First-principles data

Formula; Space group; Case; experiment; Theory; Volume [A^3/atom]
α-quartz SiO2; P3221; -3% biaxial strain in the (0001) plane; unstrained SiO2 (P3221): volume 12.55 Å³/atom (diffraction); PBEsol+D3(BJ); 11.7
monoclinic Sc2AlGaN4; #6; -; -; SevenNet-l3i5 (machine-learned potential); 12.8
trigonal Cu2InScO4; #164; -; -; GGA-PBEsol; 13.0
monoclinic Bi3Sb; #8; +2.25% axial strain in the [100] direction; -; optB88-vdW; 37.6
orthorhombic ordered Cd0.25Zn0.75O; #38; -; -; GGA-PBE; 13.5
MgAl2SiO6; P-3m1; -; -; PET-OMAD-S+D3(BJ) (machine-learned potential); 10.0
tetragonal Ba3HfSn2O9; #123; -; -; MACE-MPA-0 (machine-learned potential); 14.7
hexagonal Ir; #194; -; Ir (Fm-3m): volume 14.15 Å³/atom (diffraction); GFN1-xTB (tight binding); 15.3